First-principles data

zinc-blende AlAs (F-43m) (+1.6% uniaxial strain along [001]) was studied in GW (G0W0@PBE), where its calculated band gap equals 1.95 eV. Experiment gives unstrained AlAs (F-43m) a band gap of 2.13 eV (indirect). Within r2SCAN meta-GGA, layered hexagonal MgMoN2 (pressure: 16 GPa) is found to have a calculated band gap of 0.97 eV. Within GW (G0W0@PBE), CuAu-ordered GaP0.5As0.5 (P-4m2, no. 115) is found to have a calculated band gap of 1.69 eV. In the lab, GaP0.5As0.5 (alloy, F-43m) shows a band gap of 2.05 eV. Within DFT-LDA, NbAl (P-3m1) is found to have a calculated band gap of 0.00 eV. Within DFT-LDA, rhombohedral AsCl6Li (R-3, no. 148) is found to have a calculated band gap of 0.70 eV. rhombohedral potassium lanthanum sulfide (R-3m, no. 166) was studied in r2SCAN meta-GGA, where its calculated band gap equals 3.00 eV. Experimentally, KLaS2 (R-3m) has a band gap of 3.82 eV (doped, band edge in photoluminescence excitation). tetragonal ordered Cd0.5Zn0.5Te (P-4m2, no. 115) was studied in DFT (PBEsol), where its calculated band gap equals 0.83 eV. Within HSE06@PBE, trigonal ordered In0.5Al0.5N (P3m1, no. 156) (+1.6% equibiaxial strain in (0001)) is found to have a calculated band gap of 2.06 eV. When In0.5Al0.5N (alloy, wurtzite, P63mc) is measured, the optical gap is 2.56 eV (film, sputtered on sapphire, degenerate n-type 10^20-10^21 cm-3, Burstein-Moss shifted). tetragonal Al2GaN3 (I-4m2, no. 119) was studied in HSE06@PBE, where its calculated band gap equals 4.53 eV. Experiment gives Al2GaN3 (alloy, P63mc) a band gap of 4.87 eV (film, optical transmittance and reflectance). Within DFT (PBEsol), tetragonal Al3AsSb2 (I-4m2, no. 119) (in the unit cell of Al3PSb2) is found to have a calculated band gap of 0.93 eV. RbLiS (P4/nmm) was studied in r2SCAN meta-GGA, where its calculated band gap equals 3.57 eV. zinc-blende ZnS (F-43m) was studied in WC, where its calculated band gap equals 2.05 eV. Measurements on it find a band gap of 3.6 eV (sphalerite, at Γ). Within DFT (PBEsol), rhombohedral yttrium oxyfluoride (R-3m, no. 166) is found to have a calculated band gap of 4.94 eV. Measurements on YOF (R-3m) find a band gap of 7.2 eV (powder). cubic strontium chloride (+3% equibiaxial strain in (001)) was studied in PBE+D3(BJ), where its calculated band gap equals 4.98 eV. Measurements on unstrained SrCl2 (Fm-3m) find a band gap of 7.5 eV (Cl K and L2). Within GW (G0W0@PBE), half-Heusler titanium cobalt antimonide is found to have a calculated band gap of 1.44 eV. FeS2 (Pa-3) (on the lattice of RuS2) was studied in WC (remark: doubtful), where its calculated band gap equals 0.44 eV.